Experimentally, Sc5Si3 (P63/mcm) has a formation enthalpy of -719.1 kJ/mol (solute-solvent drop calorimetry at 1473 K). When Sc5Si3 [#193] is calculated with r²SCAN+rVV10, the formation energy per atom is -0.8 eV per atom.
When Zr3NbSe8 [R-3m] is calculated with DFT (r2SCAN), the formation energy per atom is -1.4 eV per atom.
When Ho3N4Zr [#65] is calculated with DFT (r2SCAN), the formation energy per atom is -2.0 eV per atom.
When BaCu4Ge2 [#166] is calculated with DFT (r2SCAN), the formation energy per atom is -0.2 eV per atom.
When Ni27Si26Zn [#221] is calculated with DFT (r2SCAN), the formation energy per atom is -0.3 eV per atom.
We ran DFT (r2SCAN) on Au3Ni [#123] and found that its formation energy per atom is 0.1 eV per atom.
We ran r²SCAN+rVV10 on PtTe5V [#63] (nonmagnetic calculation) and found that its formation energy per atom is -0.3 eV per atom.
We ran r²SCAN+rVV10 on As3Y4 [#166] and found that its formation energy per atom is -1.5 eV per atom.